Calculations on Cs4ZnBeSn2Te8 (space group P42/nnm) with Boltzmann equation in r2SCAN+rVV10 yield a share of the lattice thermal conductivity that is tunnelling between modes in r2SCAN with dispersion forces at 300 K of 15 %, a ratio of the best direction's lattice thermal conductivity to the worst's at 300 K by the Boltzmann equation in r2SCAN of 2.29, a lattice thermal conductivity in its worst direction at 300 K by the Boltzmann equation in r2SCAN of 0.70 W/(m K), a mean width of the phonons, as a share of their frequency, in r2SCAN with dispersion forces at 300 K of 2.4 % and a mean lattice thermal conductivity at 300 K by the Boltzmann equation in r2SCAN of 1.01 W/(m K). With Boltzmann equation in PET-MAD, on a structure that the potential relaxed and DFT didn't, we obtain for rhombohedral ZnSnSb2 (zinc tin antimonide) (space group R32) (temperature: 300) a share of the lattice thermal conductivity that is tunnelling between modes at 300 K by the Boltzmann equation in a learned potential of 6.15 %, a share of the heat-carrying phonons' scattering that is by four-phonon collisions at 300 K by the Boltzmann equation in a learned potential of 20.2 %, a free path beyond which half of the heat is carried at 300 K by the Boltzmann equation in a learned potential of 32.4 nm, a lattice thermal conductivity along a at 300 K by the Boltzmann equation in a learned potential of 1.62 W/(m K), a lattice thermal conductivity along b at 300 K by the Boltzmann equation in a learned potential of 1.62 W/(m K) and a lattice thermal conductivity along c at 300 K by the Boltzmann equation in a learned potential of 1.99 W/(m K). Experiment gives ZnSnSb2 (I-42d) a thermal conductivity of 4.1 W/(m K) (polycrystal, 85% dense, 295 K, less the electrons' part, laser flash). Calculations on hexagonal CaBi (space group P6_3/mmc) with rev-vdW-DF2 yield an energy of formation of -0.8 eV per atom. With G₀W₀@r2SCAN, we obtain for rhombohedral Ge2Sb2Te3 (space group R-3m) (start: r²SCAN) a lifetime of electrons at 2 eV by G0W0 of 18.0 fs, an inelastic mean free path of electrons at 2 eV by G0W0 of 13.9 nm, a lifetime of holes at 2 eV by G0W0 of 4.7 fs, an inelastic mean free path of holes at 2 eV by G0W0 of 3.9 nm and an inelastic mean free path of electrons at 5 eV by G0W0 of 1.9 nm. With r²SCAN, we obtain for tetragonal Be3GeAs2Te2 (space group P-4m2) a net moment of 0.0 μB per atom. Calculations on rhombohedral Ba8Hf3Zr5O24 (space group R-3m) with r²SCAN yield a volume of 15 Å³ per atom. Calculations on Al2WN4 (space group R-3) with r2SCAN, Reuss's bound at 300 K yield a Reuss bulk modulus at 300 K by r2SCAN of 171.8 GPa. With HSE06, we obtain for monoclinic InS (indium monosulfide) (space group C2/m) (carriers: holes, level: amset-hse06, length: 16, thickness: 5, oxide: 1, gates: 2, supply: 0.7, off: -8) a subthreshold swing of the p-type transistor of 75 mV per decade, a drain-induced barrier lowering of the p-type transistor of 84 mV/V, a mobility of holes along the channel of 95.2 cm²/(V s) and a rate at which polar phonons scatter the channel's holes of 47.8 per ps. Calculations on a tetragonal TiGe2O6(101) slab (space group P4_2/mnm) with r²SCAN yield a surface energy of 1.0 J/m². With r²SCAN, we obtain for monoclinic CuP2 (copper diphosphide) (space group P2_1/c) a density of 4.35 g/cm³ and a cohesive energy of 3.72 eV/atom. Experiment gives it a density of 4.2 g/cm³ (CuP2 type, 298 K). With Boltzmann equation in PET-OMat, on a structure that the potential relaxed and DFT didn't, we obtain for monoclinic CuHg3O4 (space group C2/c) (temperature: 300) a mean lattice thermal conductivity at 300 K by the Boltzmann equation in a learned potential of 1.22 W/(m K), a lattice thermal conductivity in its best direction at 300 K by the Boltzmann equation in a learned potential of 1.44 W/(m K), a lattice thermal conductivity in its worst direction at 300 K by the Boltzmann equation in a learned potential of 1.07 W/(m K), a ratio of the best direction's lattice thermal conductivity to the worst's at 300 K by the Boltzmann equation in a learned potential of 1.34, a mean lattice thermal conductivity with one isotope of each element at 300 K by the Boltzmann equation in a learned potential of 1.22 W/(m K) and a mean width of the phonons, as a share of their frequency, at 300 K by the Boltzmann equation in a learned potential of 6.00 %. Calculations on Ti5Al8B26 (space group P6/mmm) with r²SCAN yield a net moment of 0.0 μB per atom. Calculations on tetragonal Nb2Mo (space group I4/mmm) (spin-orbit: if heavy) with linear response in r2SCAN yield an electron-phonon coupling λ of 0.57. Calculations on trigonal V2WO6 (space group P-31m) with r2SCAN+U yield a bulk modulus of 249 GPa. With r²SCAN, we obtain for a cubic NaAuSn2Cl6(210) slab (space group Pa-3) a surface energy of 0.1 J/m². Calculations on PtGe3O8 (space group Cmmm) with HSE06 yield a volume of 10 Å³ per atom.